First-principles data

Formula & Space group & System & Theory & Remark & Calculated E$_{g}$ [eV] & experimental value \\
\hline
potassium trifluorochromate(II) & I4/mcm, #140 & - & DFT (r2SCAN) & - & 0.00 & - \\
InGa$_{4}$P$_{5}$ & I-4, #82 & constrained to the InGa$_{4}$As$_{5}$ lattice & DFT-PBE & - & 0.74 & - \\
dilithium chromate & Cmcm, #63 & - & HSEsol & - & 3.83 & - \\
CaTlInN$_{2}$ & Cm, #8 & - & HSE06@PBE & doubtful: the step to a band edge, which was taken from another method's bands, may not hold here & 1.07 & - \\
PtCdPb & F-43m, #216 & - & RPBE & - & 0.00 & - \\
MgWO4 & Cmcm & - & PBE+U & - & 4.63 & MgWO4 (P2/c): band gap 4.95 eV (77 K, excitation threshold of thermally stimulated luminescence) \\
anti-K2NiF4-type Ba$_{4}$As$_{2}$O & - & (100)-plane biaxial strain: +2.4% & PBE+D3(BJ) & - & 0.59 & - \\
Ba$_{2}$AlVO$_{6}$ & Pmm2, #25 & - & DFT-PBE & - & 0.52 & - \\
scandium trichloride & R-3, #148 & (0001)-plane biaxial strain: +4.5% & DFT (LDA) & - & 3.43 & - \\
SnGeSi$_{2}$O$_{8}$ & Pmmm, #47 & uniaxial strain ε = +1.5% along [010] & revPBE+D3(BJ) & - & 1.95 & - \\
MgZnO$_{2}$ & P3m1, #156 & +2.4% biaxial (0001) strain at constant perpendicular cell length & GLLB-SC & - & 3.74 & MgZnO2 (alloy, P63mc): band gap 4.5 eV (film) \\
hafnium zirconate & Pc, #7 & (001)-plane biaxial strain: +1% & DFT-PBEsol & - & 3.82 & - \\
Au$_{3}$Cu & Pm-3m, #221 & uniaxially strained by +2% along [001], zero transverse strain & WC & - & 0.00 & unstrained Au3Cu (ordered L1_2, Pm-3m): band gap 0 eV (metallic, no gap) \\
β-Y2Si2O7 & C2/m & +1.6% biaxial strain in the (100) plane & HSE06@PBE & - & 6.52 & - \\
La2ScInO6 & Fm-3m & - & B3LYP & - & 4.32 & - \\
Ca$_{4}$SbNbS$_{8}$ & C2/m, #12 & - & DFT (r2SCAN) & - & 0.00 & - \\
In$_{2}$SbI & P6$_{3}$mc, #186 & - & hybrid DFT (HSE06) & - & 0.80 & - \\
smithsonite (ZnCO3) & R-3c & - & HSE06@PBE & - & 5.63 & - \\
cubic Laves phase LuAl2 & Fd-3m & - & SCAN & - & 0.00 & band gap 0 eV (a metal, no gap) \\
Cd$_{2}$SeTe & Cm, #8 & (001)-plane biaxial strain: -2% & PBEsol+D3(BJ) & - & 0.24 & - \\
ZrSSe & - & nanosheet, under an in-plane biaxial strain of -1.5% & HSE06@PBE & - & 1.51 & - \\
LiRuIn$_{2}$ & Fm-3m, #225 & - & MS2 & - & 0.00 & - \\
SnZr3Ge4 & P-43m & - & DFT-PBE & - & 0.00 & - \\
RuIr$_{2}$Co$_{2}$ & I4/mmm, #139 & - & DFT-PBE & - & 0.00 & - \\
cubic perovskite caesium magnesium fluoride & - & uniaxial strain ε = -3% along [111] & DFT-PBE & - & 6.57 & - \\
Hf$_{3}$ZrSe$_{8}$ & Amm2, #38 & (001)-plane biaxial strain: -1% & AM05 & doubtful: so small a gap may close between the k-points & 0.09 & - \\
B$_{2}$NP & P-6m2, #187 & external pressure of 3 GPa & LAK & - & 0.00 & - \\
SnSi$_{4}$C$_{5}$ & I-4, #82 & - & PBE0@PBE & - & 3.11 & - \\
LiInHf$_{2}$O$_{6}$ & R3, #146 & uniaxial strain ε = -1% along [0001] & PBE0@PBE & - & 6.53 & - \\
K$_{2}$NaCl$_{3}$ & P-3m1, #164 & +2.4% biaxial (0001) strain at constant perpendicular cell length & DFT-PBE & - & 4.79 & - \\
SrZrO3 & Amm2 & at 1.5 GPa & HSE03 & - & 4.80 & - \\
NaPt$_{3}$Al & P6/mmm, #191 & - & PW91 & - & 0.00 & - \\